Calculated properties

Si4CGe3 in Amm2, no. 38, [010] axis strained uniaxially by -1.6% by PET-OMat-S (machine-learned potential) => E(ε) − E(0) 2.366 meV per atom, tension-positive uniaxial stress -2.370 GPa
Al5P2As2Sb in I-4m2, no. 119 by MACE-MPA-0 (machine-learned potential) => bulk modulus K 81 GPa
CdScGaC2 in P-4m2 by SevenNet-0 (machine-learned potential) (remark: without LO-TO splitting) => maximum zone-center phonon frequency (no LO-TO splitting) 529 cm^-1
HfSi5N8 in I-4, no. 82 by PET-OMat-S+D3(BJ) (machine-learned potential) => stiffness matrix element C11 202.0 GPa, stiffness matrix element C12 335.6 GPa, stiffness matrix element C13 182.0 GPa, stiffness matrix element C33 255.6 GPa, stiffness matrix element C44 118.1 GPa
FeRhPdAl in Pmmm by DFT-PBE (remark: not the ground state) => net magnetic moment μ 0.8 μ_B/atom
HfNb5N6 in R32, no. 155 by SCAN => density of states N(E) averaged over approximately E_F ± 0.4 eV 0.269 states/eV per atom
W2Nb2Se7Te in Pm, no. 6, (001) biaxial strain, ε = +1.5% by r2SCAN+D3(BJ) => lattice parameter along the a axis 5.992 angstrom, b 3.459 angstrom, c lattice constant 12.97 angstrom, theoretical density 7.622 g/cm^3, average nearest-neighbor distance ⟨d_NN⟩ 2.567 angstrom, shortest bond length from W to its first coordination sphere 2.525 angstrom
CuTlO2 in P63/mmc by DFT-PBE (remark: doubtful) => density of states N(E) averaged over approximately E_F ± 0.2 eV 0.331 states/eV per atom
InAlSe2 in Cm, no. 8, [100] axis strained uniaxially by -2% by PBE+D3(BJ) => lattice parameter along the a axis 11.14 angstrom, b 3.943 angstrom, c lattice constant 14.09 angstrom, theoretical density 5.128 g/cm^3, average nearest-neighbor distance ⟨d_NN⟩ 2.553 angstrom, shortest bond length from In to its first coordination sphere 2.652 angstrom
Sn2GeSi in P3m1 by PET-OMat-S (machine-learned potential) => formation enthalpy 0.1 eV atom⁻¹
LaGaAs in I-4m2, no. 119, (100) biaxial strain, ε = -3% by PET-OMat-S (machine-learned potential) => E(ε) − E(0) 12.50 meV per atom, average in-plane stress (tensile positive) -2.542 GPa
CrGeTe2 in Pnnm, no. 58, +1.6% biaxial (001) strain at constant perpendicular cell length by BLYP => density of states N(E) averaged over approximately E_F ± 0.2 eV 0.242 states/eV per atom, DOS spin polarization near E_F 99.46 %, largest atomic spin magnetic moment 3.842 μ_B
Cd3Hg2Se5 in I-4m2, no. 119, (110) biaxial strain, ε = -2.4% by DFT-PBEsol => E(ε) − E(0) 4.535 meV per atom, average in-plane stress (tensile positive) -1.032 GPa
antifluorite Rb2S, (001) biaxial strain, ε = -2% by DFT-PBE => lowest q = 0 optical phonon frequency ν_opt (minus sign if imaginary) 79.41 cm^-1, one-third of the trace of the high-frequency dielectric tensor 3.200
Sb2WO6 in Aea2, no. 41, (001) biaxial strain, ε = -1% by MACE-MPA-0+D3(BJ) (machine-learned potential) (remark: doubtful: it relaxed to a cell whose proportions differ from the given one's by over 8%) => E(ε) − E(0) 1.541 meV per atom, average in-plane stress (tensile positive) -1.801 GPa
Al2SbBi in R3m, no. 160 by PBEsol+D3 => average volume per atom 31 A^3/atom
SnSiO4 in P2_1/c, no. 14, under uniaxial strain of +2% in the [100] direction, other dimensions fixed by DFT-PBEsol => average nearest-neighbor distance ⟨d_NN⟩ 1.831 angstrom, shortest bond length from Si to its first coordination sphere 1.760 angstrom, longest Si bond length in the first coordination shell 1.902 angstrom
ZnSiN2 in R3m, no. 160, (0001) biaxial strain, ε = +1% by DFT-PBE (remark: without LO-TO splitting) => maximum zone-center phonon frequency (no LO-TO splitting) 974 cm^-1
GeSi3O8 in P-4 by DFT-PBEsol => lattice parameter along the a axis 4.970 angstrom, c lattice constant 7.433 angstrom, theoretical density 2.576 g/cm^3, average nearest-neighbor distance ⟨d_NN⟩ 1.635 angstrom, shortest bond length from Ge to its first coordination sphere 1.736 angstrom, longest Ge bond length in the first coordination shell 1.736 angstrom
AlB3N4 in P-4m2, no. 115, (110) biaxial strain, ε = -1.5% by DFT (LDA) => electron effective mass m* 0.47 m_e
In3PAs2 in I-4m2, no. 119 by DFT-PBE => modulus of rigidity (Hill average) 26.76 GPa, isotropic Young's modulus in the Voigt–Reuss–Hill (VRH) scheme 68.48 GPa, stiffness matrix element C11 93.12 GPa, stiffness matrix element C12 22.61 GPa, stiffness matrix element C13 39.85 GPa, stiffness matrix element C33 74.72 GPa
PtTe in R-3m, -1% biaxial strain in the (0001) plane by PBE+D3(BJ) => average volume per atom 22 A^3/atom; vs observed: unstrained PtTe (R-3m): volume 22.65 Å³/atom (diffraction)
Lu2Se3 in R-3c, no. 167, at the lattice parameters of Lu2S3 by TPSS (remark: doubtful: the result may have an error that comes from the set-up or the analysis) => hole effective mass (harmonic mean over directions) 0.266 m_e
SnSi4 in Cm, -1% biaxial strain in the (010) plane by DFT-PBE (remark: doubtful: the gap is so narrow that the bands may be inverted) => electron effective mass m* 0.31 m_e